WC gives cubic Mn3AlC (Pm-3m) (spins ferromagnetic) a net magnetic moment of 0.73 μB/atom. Experimentally, Mn3AlC (Pm-3m) has a saturation moment per atom of 0.726 μB (powder, 77 K, Faraday balance).
MACE-MPA-0 (machine-learned potential) predicts that rhombohedral Cu2ScAl3O8 (R-3m) has a shear modulus (Hill average) of 69.29 GPa, a Young's modulus (Hill average) of 182.0 GPa, an elastic constant C11 of 265.0 GPa, an elastic constant C12 of 113.9 GPa, an elastic constant C13 of 99.57 GPa and an elastic constant C33 of 310.1 GPa.
DFT-PBEsol gives monoclinic sodium chromite (C2/m) (-4.5% biaxial strain in the (001) plane) a lattice constant a of 4.818 Å, a lattice constant b of 2.846 Å, a lattice constant c of 5.724 Å, a density of 4.735 g/cm³, a mean distance to the nearest neighbour of 2.049 Å and a shortest distance from Cr to its first shell of neighbours of 1.968 Å.
GFN1-xTB (tight binding) gives B5P3As2 (R3m) (+2% biaxial strain in the (0001) plane) a volume of 12.8 Å³/atom.
PBE+D3(BJ) gives HfZrTaNbS8 (P2/m) a volume of 19.8 Å³/atom.
DFT (LDA) predicts that trigonal ZrSSe (P3m1) has a volume of 22.4 Å³/atom.
SevenNet-0 (machine-learned potential) predicts that monoclinic Cd6S2SeTe3 (Cm) has a volume of 31.6 Å³/atom.
PBE+U predicts that tetragonal Sr2TiSnO6 (P4/mmm) (at 8 GPa) (remark: doubtful) has a hole mass (harmonic mean over directions) of 1.122 m_e.
DFT-PBEsol gives CsCl-type iron monoaluminide (+2% biaxial strain in the (001) plane, other dimensions held) a net magnetic moment of 0.38 μB/atom.
DFT-PBE gives trigonal PbTiCSn (P3m1) (remark: doubtful: it includes the strain energy of another functional's geometry) a formation energy of 0.19 eV/atom.
PBE+D3(BJ) predicts that trigonal Ti2SSe3 (P3m1) has a formation energy of -1.19 eV/atom.
HSE06@PBE predicts that trigonal selenium (-1.2% biaxial strain in the (10-10) plane) has a calculated band gap of 1.10 eV. Experiment gives unstrained Se (hexagonal (grey, metallic), P3121) a band gap of 1.79 eV (300 K).